Relaxed structures from a DFT study of As on Sb's site in Sb2S3 (Pnma)

They can include metastable forms and reference structures, such as a clean host or a free molecule. Learned potentials proposed many of the starting structures, and made any amorphous part.

A periodic cell (AsS72Sb47, charge +2), relaxed in r2SCAN+rVV10:
120
Lattice="0 11.4668 -11.2231 0 -11.4668 -11.2231 -11.522 0 -11.2231" pbc="T T T"
Sb -9.628 -1.167 -28.073
S -7.784 1.525 -26.91
S -7.688 -2.282 -26.316
Sb -9.724 2.603 -25.75
S -9.605 -5.203 -25.558
S -9.609 6.26 -25.553
Sb -5.943 2.646 -25.405
S -9.7 0.549 -24.202
S -5.861 0.508 -24.156
Sb -9.612 -3.196 -24.023
Sb -5.765 -3.216 -24.048
S -11.507 -8.021 -23.515
S -7.696 3.412 -23.534
S -7.689 -4.295 -22.754
S -7.699 7.196 -22.748
As -11.181 -10.014 -22.548
Sb -7.812 1.151 -22.441
Sb -3.936 1.251 -22.437
Sb -9.582 -6.83 -21.67
Sb -5.743 4.61 -21.695
Sb -9.676 4.645 -21.579
S -1.926 -1.361 -21.459
S -9.589 -1.433 -21.403
S -5.76 -1.416 -21.422
S -9.622 10.096 -21.424
S -9.746 -9.244 -20.889
S -5.757 2.291 -20.758
S -9.593 2.328 -20.718
S -1.94 2.314 -20.675
Sb -3.815 -2.497 -20.202
Sb -7.715 8.973 -20.16
Sb -7.669 -2.534 -20.14
S -7.8 -6.366 -19.893
S -11.513 -6.264 -19.917
S -3.871 -6.215 -19.881
S -11.51 5.24 -19.88
S -7.659 5.207 -19.922
S -3.866 5.231 -19.932
S -11.517 -0.493 -18.618
S -7.67 -0.516 -18.615
S -3.836 -0.513 -18.621
S -0.021 -0.503 -18.602
S -7.699 10.968 -18.589
Sb -3.824 3.139 -18.477
Sb -11.485 3.168 -18.392
Sb -7.654 3.189 -18.387
Sb -0.046 3.158 -18.389
Sb -7.747 -8.372 -18.214
S -5.754 -3.46 -17.857
S -9.604 -3.436 -17.865
S -5.777 8.05 -17.854
S -1.931 -3.462 -17.845
S -9.621 8.036 -17.835
S -1.9 -7.245 -17.15
S -1.944 4.268 -17.181
S -5.802 -7.296 -17.137
S -9.67 -7.174 -17.08
S -9.553 4.305 -17.138
S -5.742 4.269 -17.145
Sb -9.576 -1.183 -16.876
Sb -5.74 -1.198 -16.874
Sb -1.921 -1.191 -16.871
Sb -5.795 10.294 -16.85
Sb -7.681 -4.567 -16.091
Sb -3.844 -4.571 -16.115
Sb -0.006 -4.544 -16.106
Sb -7.703 6.922 -16.095
Sb -3.861 6.906 -16.095
S -7.66 1.433 -15.758
S -3.851 1.417 -15.791
S -0.08 1.43 -15.782
S -11.411 1.55 -15.765
S -3.587 -10.256 -15.286
S -11.517 -2.293 -15.096
S -7.682 -2.298 -15.109
S -3.853 -2.326 -15.101
S -0.015 -2.296 -15.088
S -3.852 9.156 -15.099
Sb -1.752 -8.634 -14.659
Sb -5.733 2.588 -14.588
Sb -9.503 2.681 -14.558
Sb -1.964 2.553 -14.532
S -5.783 -5.234 -14.332
S -1.929 -5.223 -14.337
S -5.767 6.241 -14.342
S -1.929 6.249 -14.341
S -2.497 -10.936 -13.624
S -9.59 0.647 -12.951
S -5.719 0.561 -13.001
S -1.949 0.552 -12.971
Sb -9.609 -3.185 -12.821
Sb -5.778 -3.21 -12.816
Sb -1.937 -3.218 -12.799
Sb -1.931 8.277 -12.834
S -3.885 -7.986 -12.262
S -7.622 3.479 -12.178
S -0.071 3.486 -12.162
S -3.856 3.487 -12.149
S -3.866 -4.289 -11.52
S -0.003 -4.292 -11.531
S -3.837 7.182 -11.543
S -0.008 7.2 -11.542
Sb -7.572 1.161 -11.296
Sb -3.821 1.193 -11.194
Sb -0.039 1.187 -11.238
Sb -1.958 4.589 -10.498
Sb -1.927 -6.889 -10.383
Sb -5.815 4.58 -10.447
S -5.79 -1.406 -10.181
S -1.93 -1.429 -10.184
S -5.76 2.319 -9.411
S -1.954 2.354 -9.411
Sb -0.024 8.993 -8.98
Sb -3.858 -2.489 -8.907
Sb -0.004 -2.515 -8.911
S -3.847 -0.477 -7.369
Sb -3.896 3.163 -7.38
S -1.93 -3.438 -6.655
Sb -1.903 -1.185 -5.664
Sb -0.001 -4.553 -4.853

A periodic cell (AsS72Sb47, charge -2), relaxed in r2SCAN+rVV10:
120
Lattice="0 11.4668 -11.2231 0 -11.4668 -11.2231 -11.522 0 -11.2231" pbc="T T T"
S -11.514 -0.504 -29.816
Sb -9.565 -1.172 -28.097
S -7.785 1.399 -27.043
S -7.684 -2.316 -26.313
Sb -9.632 2.52 -25.757
S -9.605 -5.228 -25.564
S -9.623 6.283 -25.524
S -5.762 0.485 -24.252
S -9.564 0.514 -24.208
Sb -9.581 -3.218 -24.037
Sb -5.775 -3.209 -24.04
S -11.507 3.417 -23.459
S -7.675 3.445 -23.425
S -7.663 -4.323 -22.773
S -7.69 7.199 -22.772
As -11.154 -9.611 -22.696
S -11.496 -4.291 -22.746
Sb -3.649 1.145 -22.572
Sb -7.557 1.13 -22.528
Sb -11.461 1.169 -22.448
Sb -5.794 4.503 -21.794
Sb -9.728 -7.371 -21.715
Sb -9.63 4.553 -21.706
S -9.581 -1.465 -21.402
S -5.759 -1.453 -21.401
S -1.933 -1.41 -21.392
S -9.62 10.04 -21.41
S -1.855 2.326 -20.776
S -9.606 2.307 -20.692
S -5.75 2.312 -20.688
Sb -11.503 -2.581 -20.166
S -9.349 -9.237 -20.129
Sb -7.659 -2.563 -20.14
Sb -3.816 -2.532 -20.138
Sb -7.712 8.932 -20.135
S -7.687 5.215 -19.976
S -3.792 -6.238 -19.882
S -3.856 5.233 -19.915
S -7.596 -6.158 -19.829
S -11.499 -0.549 -18.63
S -7.66 -0.545 -18.618
S -3.836 -0.527 -18.588
S -7.685 10.954 -18.622
Sb -7.634 3.164 -18.541
Sb -7.711 -8.21 -18.443
Sb -11.492 3.195 -18.415
Sb -3.803 3.185 -18.424
Sb -0.043 3.191 -18.377
S -9.599 8.027 -17.858
S -5.759 7.987 -17.873
S -9.584 -3.465 -17.832
S -5.762 -3.462 -17.808
S -1.913 -3.433 -17.847
S -5.748 4.242 -17.183
S -9.565 4.269 -17.193
S -9.653 -7.174 -17.13
S -1.809 -7.146 -17.106
S -1.981 4.284 -17.064
S -5.457 -7.035 -16.905
Sb -9.579 -1.174 -16.897
Sb -5.7 10.309 -16.871
Sb -5.721 -1.194 -16.819
Sb -1.896 -1.189 -16.836
Sb -7.72 -4.558 -16.074
Sb -3.91 -4.593 -16.063
Sb -0.044 -4.573 -16.063
Sb -7.695 6.908 -16.106
Sb -3.873 6.9 -16.124
S -4.16 -10.169 -16.029
S -11.441 1.437 -15.8
S -7.65 1.364 -15.816
S -3.86 1.424 -15.728
S -0.029 1.428 -15.74
S -7.681 -2.296 -15.086
S -3.84 -2.272 -15.061
S -0.003 -2.304 -15.079
S -3.833 9.172 -15.129
Sb -5.802 -8.963 -14.676
Sb -9.547 2.613 -14.657
Sb -1.889 -9.008 -14.479
Sb -5.783 2.502 -14.54
Sb -1.941 2.539 -14.422
S -5.758 6.243 -14.352
S -5.764 -5.185 -14.296
S -1.915 -5.231 -14.308
S -1.93 6.264 -14.322
S -1.978 -11.031 -13.095
S -5.779 0.519 -12.954
S -1.897 0.491 -12.957
S -9.612 0.72 -12.926
S -0.233 -7.915 -12.846
Sb -9.614 -3.151 -12.761
Sb -1.893 -3.203 -12.807
Sb -5.75 -3.149 -12.81
Sb -1.932 8.29 -12.812
S -3.839 -8.031 -12.267
S -3.841 3.418 -12.228
S -7.683 3.443 -12.097
S -3.839 -4.271 -11.548
S -3.835 7.183 -11.545
S -0.012 7.2 -11.534
Sb -7.552 1.15 -11.216
Sb -3.746 1.209 -11.158
Sb -1.98 4.572 -10.425
Sb -1.999 -6.838 -10.341
Sb -5.797 4.624 -10.28
S -5.766 -1.452 -10.159
S -1.91 -1.467 -10.156
S -1.904 2.274 -9.498
S -5.712 2.29 -9.434
Sb -3.849 -2.581 -8.903
Sb -0.011 8.956 -8.906
S -0.061 -6.279 -8.663
S -0.018 5.214 -8.719
S -3.839 -0.554 -7.407
Sb -3.801 3.188 -6.963
S -1.915 -3.442 -6.632
Sb -1.889 -1.188 -5.628
Sb -0.019 -4.576 -4.832
S -0.015 -2.286 -3.891

A periodic cell (AsS36Sb23, charge -2), relaxed in r2SCAN+rVV10 with forces of up to 0.15 eV/Å left:
60
Lattice="0 0 -11.2231 0 -11.4668 0 -11.522 0 0" pbc="T T T"
Sb -7.714 -10.475 -11.175
Sb -3.786 -10.23 -11.201
Sb -5.847 -6.956 -10.58
Sb -9.574 -6.966 -10.488
Sb -1.942 -6.831 -10.387
S -5.973 -1.3 -10.384
S -1.882 -1.222 -10.389
S -9.556 -1.321 -10.248
S -9.645 -9.191 -9.461
S -5.757 -9.208 -9.503
S -1.928 -9.146 -9.528
Sb -3.393 -2.8 -9.179
Sb -7.712 -2.506 -9.161
Sb -0.358 -2.701 -9.066
S -7.672 -6.285 -8.742
S -3.852 -6.257 -8.711
S -0.025 -6.247 -8.696
S -0.117 -0.654 -7.37
S -7.646 -0.578 -7.354
S -3.725 -0.674 -7.349
Sb -11.5 -8.312 -7.219
Sb -7.664 -8.315 -7.241
Sb -3.83 -8.285 -7.204
S -9.625 -3.556 -6.55
S -5.699 -3.566 -6.508
S -1.89 -3.565 -6.296
S -9.575 -7.196 -5.972
S -5.755 -7.199 -5.95
S -1.908 -7.185 -5.933
Sb -9.572 -1.267 -5.702
Sb -5.694 -1.252 -5.703
Sb -1.918 -1.18 -5.626
Sb -11.482 -4.598 -4.754
Sb -7.644 -4.585 -4.761
Sb -3.862 -4.596 -4.743
S -0.03 -9.961 -4.607
S -7.741 -10.04 -4.53
S -3.871 -10.008 -4.5
S -7.685 -2.285 -3.868
S -11.44 -2.367 -3.685
S -3.872 -2.348 -3.711
Sb -1.954 -8.828 -3.375
Sb -9.624 -8.873 -3.35
Sb -5.824 -8.914 -3.219
S -1.891 -5.267 -2.981
S -9.522 -5.23 -2.956
S -5.791 -5.213 -2.963
S -9.743 -10.887 -1.776
S -5.796 -10.941 -1.764
S -1.797 -10.834 -1.782
Sb -1.868 -3.146 -1.685
Sb -9.555 -3.138 -1.529
Sb -5.794 -3.089 -1.496
S -11.518 -8.006 -1.053
S -3.857 -8.006 -1.06
S -7.696 -8.031 -0.994
As -0.009 -10.131 -0.316
S -11.509 -4.237 -0.273
S -3.785 -4.217 -0.27
S -7.645 -4.303 -0.2

A periodic cell (AsS36Sb23, charge -2), relaxed in r2SCAN+rVV10 with forces of up to 0.11 eV/Å left:
60
Lattice="0 0 -11.2231 0 -11.4668 0 -11.522 0 0" pbc="T T T"
Sb -3.703 -10.109 -11.103
Sb -5.722 -6.88 -10.364
Sb -1.857 -6.74 -10.366
Sb -9.497 -6.884 -10.264
S -9.652 -1.464 -10.161
S -5.822 -1.484 -10.152
S -1.963 -1.411 -10.175
S -5.7 -9.151 -9.422
S -1.889 -8.94 -9.268
S -9.606 -9.093 -9.238
Sb -7.745 -2.626 -8.931
Sb -0.058 -2.56 -8.943
Sb -3.857 -2.546 -8.904
S -7.613 -6.198 -8.578
S -3.988 -6.124 -8.565
S -11.427 -6.137 -8.539
S -7.723 -0.604 -7.381
S -0.031 -0.559 -7.371
S -3.873 -0.533 -7.388
Sb -11.366 -8.286 -7.28
Sb -3.78 -8.237 -7.26
Sb -7.646 -8.322 -7.08
S -9.64 -3.486 -6.617
S -5.767 -3.5 -6.616
S -1.959 -3.489 -6.615
S -1.915 -7.199 -5.878
S -9.53 -7.296 -5.799
S -5.721 -7.165 -5.778
Sb -9.648 -1.233 -5.618
Sb -5.873 -1.184 -5.619
Sb -1.972 -1.216 -5.649
Sb -7.678 -4.662 -4.911
Sb -3.867 -4.572 -4.873
S -7.375 -10.132 -4.784
Sb -11.519 -4.629 -4.832
S -3.777 -10.079 -4.553
S -0.082 -10.159 -4.532
S -7.722 -2.386 -3.92
S -0.012 -2.338 -3.874
S -3.857 -2.318 -3.833
Sb -5.754 -8.876 -3.531
Sb -1.921 -8.818 -3.518
S -9.612 -5.267 -3.108
S -5.787 -5.202 -3.1
S -1.925 -5.198 -3.085
Sb -9.86 -9.386 -2.834
S -8.905 -0.034 -2.045
S -5.505 -10.865 -1.659
S -1.796 -10.717 -1.707
Sb -9.608 -3.224 -1.59
Sb -5.782 -3.167 -1.611
Sb -1.939 -3.165 -1.593
S -7.776 -8.098 -0.949
S -0.152 -7.618 -0.861
S -3.74 -7.845 -0.844
As -11.457 -9.862 -0.654
S -7.676 -4.316 -0.331
S -3.864 -4.266 -0.339
S -0.023 -4.267 -0.295
Sb -7.518 -10.426 -0.172

A periodic cell (AsS72Sb47, charge -2), relaxed in r2SCAN+rVV10:
120
Lattice="0 11.4668 -11.2231 0 -11.4668 -11.2231 -11.522 0 -11.2231" pbc="T T T"
S -11.5 -0.491 -29.802
Sb -11.417 3.209 -29.709
Sb -9.599 -1.151 -28.064
Sb -11.493 -4.551 -27.255
S -11.461 1.431 -26.956
S -7.605 1.443 -26.916
S -11.498 -2.28 -26.276
S -7.656 -2.269 -26.28
Sb -9.546 2.558 -25.686
S -9.576 6.228 -25.585
S -9.577 -5.194 -25.501
S -9.542 0.533 -24.174
S -5.618 0.606 -24.112
Sb -9.576 -3.149 -24.019
Sb -5.729 -3.147 -24.027
S -11.466 3.454 -23.435
S -7.633 3.472 -23.44
As -11.462 -9.848 -23.126
S -7.643 -4.243 -22.75
S -7.668 7.179 -22.764
S -11.51 -4.2 -22.736
S -11.511 7.177 -22.746
Sb -11.44 1.212 -22.418
Sb -7.59 1.228 -22.444
Sb -3.756 1.396 -22.268
Sb -9.507 4.605 -21.552
Sb -9.548 -6.857 -21.55
Sb -5.753 4.689 -21.517
S -9.559 -1.423 -21.364
S -5.71 -1.411 -21.38
S -1.87 -1.372 -21.403
S -9.587 10.047 -21.388
S -9.56 2.295 -20.676
S -5.736 2.354 -20.656
S -9.597 -9.05 -20.481
S -1.942 2.532 -20.514
Sb -7.623 -2.552 -20.144
Sb -11.502 -2.529 -20.145
Sb -3.766 -2.491 -20.137
Sb -7.695 8.932 -20.131
Sb -11.494 8.975 -20.145
S -3.801 -6.236 -19.962
S -7.576 -6.197 -19.857
S -11.45 5.25 -19.876
S -11.438 -6.122 -19.806
S -7.694 5.238 -19.822
S -4.014 5.385 -19.741
S -11.502 -0.518 -18.602
S -7.641 -0.533 -18.612
S -3.794 -0.48 -18.606
S -7.675 10.959 -18.586
Sb -7.662 -8.298 -18.483
Sb -11.442 3.224 -18.4
Sb -3.758 3.279 -18.42
Sb -7.662 3.11 -18.129
S -5.712 -3.454 -17.858
S -9.58 -3.443 -17.869
S -1.894 -3.422 -17.812
S -9.585 8.05 -17.808
S -5.744 8.045 -17.816
S -9.519 -7.224 -17.114
S -5.671 -7.192 -17.126
S -1.878 -7.192 -17.139
S -1.913 4.33 -17.104
S -9.596 4.253 -17.004
S -5.802 4.348 -17
Sb -5.79 -1.145 -16.858
Sb -9.583 -1.2 -16.84
Sb -1.921 -1.15 -16.843
Sb -5.762 10.306 -16.838
Sb -7.622 -4.607 -16.169
Sb -11.493 -4.588 -16.089
Sb -3.824 -4.545 -16.088
Sb -3.812 6.923 -16.082
S -7.374 1.414 -15.995
Sb -7.662 6.915 -16.038
S -3.845 -10.058 -15.756
S -3.727 1.452 -15.782
S -7.667 -2.349 -15.162
S -11.483 -2.299 -15.128
S -3.814 -2.294 -15.059
S -3.816 9.19 -15.08
Sb -1.969 -8.838 -14.697
Sb -5.699 2.618 -14.714
Sb -5.729 -8.885 -14.461
Sb -1.84 2.572 -14.541
S -5.755 -5.198 -14.345
S -1.895 -5.184 -14.301
S -5.736 6.289 -14.292
S -1.883 6.291 -14.317
Sb -9.891 2.127 -14.099
S -8.989 -0.016 -13.321
S -5.594 0.55 -13.011
S -1.875 0.545 -12.976
S -1.806 -10.697 -12.918
Sb -9.59 -3.229 -12.819
Sb -5.767 -3.167 -12.827
Sb -1.926 -3.134 -12.828
Sb -1.887 8.31 -12.781
S -7.771 3.365 -12.205
S -3.763 3.483 -12.16
S -3.776 -7.849 -12.086
S -0.173 -7.586 -12.071
S -3.854 -4.235 -11.555
Sb -7.571 1.009 -11.471
S -3.796 7.213 -11.533
Sb -3.738 1.182 -11.248
Sb -1.862 4.551 -10.505
Sb -1.889 -6.706 -10.358
Sb -5.735 4.527 -10.444
S -5.768 -1.438 -10.161
S -1.919 -1.419 -10.151
S -1.831 2.325 -9.452
S -5.712 2.303 -9.425
Sb -3.839 -2.524 -8.895
S -3.842 -0.501 -7.38
Sb -3.843 3.204 -7.248
S -1.919 -3.45 -6.632
Sb -1.902 -1.176 -5.649
S -0.111 1.34 -4.551

A periodic cell (AsS36Sb23, charge +2), relaxed in HSE06:
60
Lattice="0 0 -11.2231 0 -11.4668 0 -11.522 0 0" pbc="T T T"
Sb -5.763 -6.911 -10.511
Sb -1.915 -6.891 -10.427
Sb -9.605 -6.806 -10.401
S -9.619 -1.403 -10.202
S -5.793 -1.425 -10.222
S -1.947 -1.41 -10.234
S -9.758 -9.225 -9.696
S -5.701 -9.201 -9.538
S -1.928 -9.131 -9.468
Sb -7.707 -2.502 -8.965
Sb -3.844 -2.475 -8.981
Sb -0.035 -2.472 -8.974
S -7.729 -6.473 -8.732
S -11.496 -6.288 -8.701
S -3.869 -6.283 -8.725
Sb -3.786 -8.38 -7.452
S -7.681 -0.571 -7.367
S -3.85 -0.546 -7.379
S -0.017 -0.548 -7.368
Sb -11.486 -8.324 -7.175
Sb -7.681 -8.426 -7.006
S -1.929 -3.479 -6.65
S -9.602 -3.465 -6.64
S -5.754 -3.482 -6.643
S -1.899 -7.284 -5.997
S -5.723 -7.417 -5.942
S -9.569 -7.192 -5.916
Sb -5.773 -1.257 -5.664
Sb -1.909 -1.249 -5.674
Sb -9.601 -1.242 -5.649
Sb -11.502 -4.559 -4.911
Sb -7.686 -4.579 -4.91
Sb -3.843 -4.593 -4.929
S -11.507 -9.936 -4.544
S -7.754 -9.97 -4.449
S -3.719 -10.218 -4.13
S -3.852 -2.388 -3.901
S -7.683 -2.346 -3.916
S -0.007 -2.338 -3.909
Sb -1.818 -8.664 -3.448
Sb -9.634 -8.798 -3.325
S -5.769 -5.269 -3.175
S -1.903 -5.251 -3.177
S -9.598 -5.215 -3.165
Sb -5.913 -8.83 -3.043
S -2.621 -10.927 -2.499
S -5.845 -10.939 -1.723
S -9.694 -10.8 -1.696
Sb -9.592 -3.26 -1.621
Sb -5.753 -3.304 -1.646
Sb -1.915 -3.295 -1.626
S -0.059 -8.029 -1.051
S -7.656 -8.069 -1.017
S -3.88 -7.997 -1.029
S -11.497 -4.316 -0.337
S -7.683 -4.329 -0.336
S -3.834 -4.331 -0.343
As -11.249 -10.006 -0.067
Sb -7.717 -10.354 -0.04
Sb -3.94 -10.224 -0.025

A periodic cell (AsS36Sb23), relaxed in HSE06 with forces of up to 0.12 eV/Å left:
60
Lattice="0 0 -11.2231 0 -11.4668 0 -11.522 0 0" pbc="T T T"
Sb -7.753 -10.255 -11.172
Sb -3.801 -10.252 -11.169
Sb -5.754 -6.931 -10.512
Sb -9.58 -6.917 -10.435
Sb -1.923 -6.918 -10.437
S -9.618 -1.435 -10.161
S -5.784 -1.446 -10.155
S -1.949 -1.442 -10.159
S -9.61 -9.16 -9.497
S -5.759 -9.17 -9.503
S -1.907 -9.165 -9.509
Sb -7.706 -2.518 -8.915
Sb -3.857 -2.522 -8.912
Sb -0.018 -2.499 -8.911
S -11.519 -6.272 -8.719
S -7.666 -6.275 -8.738
S -3.84 -6.276 -8.74
S -7.692 -0.557 -7.358
S -3.853 -0.558 -7.359
S -0.011 -0.546 -7.354
Sb -11.503 -8.269 -7.211
Sb -7.663 -8.261 -7.218
Sb -3.821 -8.259 -7.218
S -9.604 -3.441 -6.601
S -5.762 -3.441 -6.597
S -1.92 -3.44 -6.602
S -5.74 -7.21 -5.951
S -9.58 -7.201 -5.949
S -1.902 -7.204 -5.945
Sb -9.612 -1.198 -5.632
Sb -5.773 -1.201 -5.624
Sb -1.934 -1.197 -5.633
Sb -7.67 -4.553 -4.864
Sb -3.833 -4.553 -4.861
Sb -11.512 -4.544 -4.862
S -0.02 -9.996 -4.577
S -7.729 -10.06 -4.499
S -3.834 -10.059 -4.495
S -7.682 -2.31 -3.889
S -3.847 -2.309 -3.888
S -0.004 -2.307 -3.881
Sb -9.628 -8.913 -3.337
Sb -1.933 -8.913 -3.333
Sb -5.78 -9.01 -3.219
S -9.595 -5.184 -3.127
S -5.754 -5.19 -3.125
S -1.913 -5.184 -3.125
S -9.74 -10.852 -1.71
S -5.772 -10.949 -1.695
S -1.791 -10.856 -1.709
Sb -9.588 -3.215 -1.589
Sb -5.748 -3.213 -1.595
Sb -1.905 -3.215 -1.587
S -7.684 -8.038 -0.986
S -3.843 -8.041 -0.995
S -0.001 -8.026 -1.026
As -0.017 -10.134 -0.282
S -11.504 -4.28 -0.335
S -7.664 -4.283 -0.331
S -3.827 -4.281 -0.331

A periodic cell (AsS36Sb23, charge -2), relaxed in HSE06:
60
Lattice="0 0 -11.2231 0 -11.4668 0 -11.522 0 0" pbc="T T T"
Sb -9.749 -7.366 -10.476
Sb -5.844 -6.879 -10.347
Sb -2.069 -6.833 -10.323
S -1.976 -1.451 -10.095
S -9.634 -1.441 -10.15
S -5.8 -1.45 -10.117
S -1.852 -9.125 -9.571
S -5.727 -9.127 -9.411
S -9.319 -9.213 -8.923
Sb -3.875 -2.551 -8.862
Sb -7.732 -2.51 -8.891
Sb -0.029 -2.512 -8.889
S -0.083 -6.316 -8.702
S -7.591 -6.154 -8.634
S -3.832 -6.207 -8.629
S -7.696 -0.543 -7.357
Sb -7.672 -8.2 -7.301
S -3.867 -0.576 -7.333
S -11.516 -0.547 -7.337
Sb -0.018 -8.235 -7.13
Sb -3.787 -8.191 -6.962
S -5.774 -3.461 -6.551
S -9.598 -3.431 -6.571
S -1.916 -3.404 -6.598
S -9.621 -7.173 -5.942
S -1.85 -7.114 -5.811
S -5.459 -7.025 -5.671
Sb -9.568 -1.16 -5.65
Sb -5.679 -1.158 -5.558
Sb -1.902 -1.196 -5.576
Sb -3.959 -4.566 -4.874
Sb -7.734 -4.513 -4.855
Sb -0.068 -4.545 -4.792
S -4.179 -10.169 -4.744
S -7.791 -10.099 -4.581
S -11.51 -9.992 -4.498
S -3.852 -2.26 -3.876
S -0.034 -2.277 -3.863
S -7.707 -2.302 -3.837
Sb -5.835 -9.027 -3.413
Sb -9.604 -8.857 -3.407
Sb -1.949 -8.991 -3.13
S -1.926 -5.164 -3.072
S -9.636 -5.143 -3.088
S -5.765 -5.135 -3.094
S -1.967 -11.012 -1.777
S -5.786 -10.967 -1.746
S -9.6 -10.667 -1.64
S -0.278 -7.892 -1.574
Sb -1.897 -3.187 -1.562
Sb -5.751 -3.148 -1.583
Sb -9.592 -3.174 -1.541
S -3.862 -8.036 -0.996
S -7.677 -8.012 -0.833
S -11.504 -4.238 -0.284
S -7.656 -4.248 -0.332
S -3.832 -4.236 -0.317
As -11.156 -9.568 -0.21
Sb -7.463 -10.308 -0.014
Sb -3.585 -10.248 -0.014

A periodic cell (AsS36Sb23, charge +2), relaxed in DD-RSH-CAM:
60
Lattice="0 0 -11.2231 0 -11.4668 0 -11.522 0 0" pbc="T T T"
Sb -5.766 -6.91 -10.512
Sb -1.914 -6.889 -10.429
Sb -9.604 -6.806 -10.402
S -9.621 -1.4 -10.206
S -5.795 -1.425 -10.227
S -1.949 -1.408 -10.238
S -9.759 -9.229 -9.694
S -5.7 -9.203 -9.536
S -1.926 -9.134 -9.468
Sb -7.708 -2.505 -8.967
Sb -3.845 -2.478 -8.983
Sb -0.035 -2.475 -8.976
S -7.728 -6.47 -8.729
S -11.497 -6.286 -8.698
S -3.869 -6.281 -8.724
Sb -3.786 -8.383 -7.455
S -7.681 -0.57 -7.368
S -3.85 -0.545 -7.38
S -0.018 -0.546 -7.369
Sb -11.485 -8.326 -7.172
Sb -7.678 -8.428 -7.001
S -1.928 -3.481 -6.651
S -9.602 -3.467 -6.641
S -5.753 -3.484 -6.643
S -1.9 -7.279 -5.996
S -5.718 -7.417 -5.937
S -9.567 -7.188 -5.912
Sb -5.773 -1.254 -5.662
Sb -1.91 -1.247 -5.673
Sb -9.601 -1.239 -5.648
Sb -11.502 -4.562 -4.912
Sb -7.686 -4.582 -4.912
Sb -3.842 -4.596 -4.93
S -7.753 -9.974 -4.452
S -11.509 -9.939 -4.548
S -3.719 -10.221 -4.131
S -3.851 -2.386 -3.9
S -7.683 -2.345 -3.915
S -0.008 -2.336 -3.909
Sb -1.821 -8.661 -3.452
Sb -9.634 -8.797 -3.327
S -5.768 -5.271 -3.174
S -1.903 -5.253 -3.175
S -9.598 -5.215 -3.164
Sb -5.909 -8.829 -3.045
S -2.625 -10.93 -2.503
S -5.846 -10.941 -1.723
S -9.697 -10.803 -1.696
Sb -9.591 -3.256 -1.62
Sb -5.753 -3.301 -1.646
Sb -1.914 -3.292 -1.623
S -0.058 -8.026 -1.051
S -7.659 -8.065 -1.017
S -3.88 -7.996 -1.03
S -11.496 -4.317 -0.333
S -7.683 -4.329 -0.332
S -3.833 -4.332 -0.339
As -11.252 -10.004 -0.067
Sb -7.719 -10.353 -0.038
Sb -3.936 -10.228 -0.028

A periodic cell (AsS36Sb23), relaxed in DD-RSH-CAM with forces of up to 0.11 eV/Å left:
60
Lattice="0 0 -11.2231 0 -11.4668 0 -11.522 0 0" pbc="T T T"
Sb -7.753 -10.257 -11.172
Sb -3.801 -10.255 -11.169
Sb -5.754 -6.93 -10.513
Sb -9.58 -6.915 -10.435
Sb -1.923 -6.916 -10.438
S -9.619 -1.433 -10.165
S -5.785 -1.444 -10.159
S -1.951 -1.44 -10.163
S -9.612 -9.162 -9.495
S -5.759 -9.172 -9.501
S -1.906 -9.167 -9.508
Sb -7.708 -2.522 -8.917
Sb -3.857 -2.526 -8.914
Sb -0.019 -2.501 -8.913
S -11.519 -6.269 -8.717
S -7.666 -6.272 -8.736
S -3.84 -6.273 -8.738
S -7.693 -0.556 -7.36
S -3.853 -0.557 -7.361
S -0.011 -0.545 -7.356
Sb -11.502 -8.271 -7.209
Sb -7.662 -8.264 -7.217
Sb -3.821 -8.261 -7.217
S -9.604 -3.443 -6.602
S -5.762 -3.444 -6.598
S -1.92 -3.442 -6.603
S -9.578 -7.199 -5.945
S -5.74 -7.208 -5.947
S -1.901 -7.202 -5.94
Sb -9.612 -1.196 -5.631
Sb -5.774 -1.199 -5.623
Sb -1.935 -1.195 -5.632
Sb -7.67 -4.555 -4.865
Sb -3.833 -4.554 -4.862
Sb -11.512 -4.545 -4.863
S -0.021 -9.999 -4.581
S -7.729 -10.063 -4.503
S -3.835 -10.062 -4.5
S -7.682 -2.308 -3.888
S -3.848 -2.306 -3.887
S -0.004 -2.304 -3.88
Sb -9.629 -8.912 -3.339
Sb -1.934 -8.911 -3.335
Sb -5.781 -9.009 -3.221
S -9.594 -5.185 -3.125
S -5.753 -5.191 -3.123
S -1.913 -5.185 -3.123
S -5.772 -10.952 -1.696
S -9.742 -10.854 -1.71
S -1.79 -10.859 -1.709
Sb -9.587 -3.212 -1.587
Sb -5.747 -3.209 -1.593
Sb -1.904 -3.211 -1.585
S -7.684 -8.036 -0.987
S -3.843 -8.04 -0.996
S -0.001 -8.025 -1.025
As -0.017 -10.134 -0.28
S -11.503 -4.282 -0.331
S -7.663 -4.284 -0.327
S -3.826 -4.283 -0.327
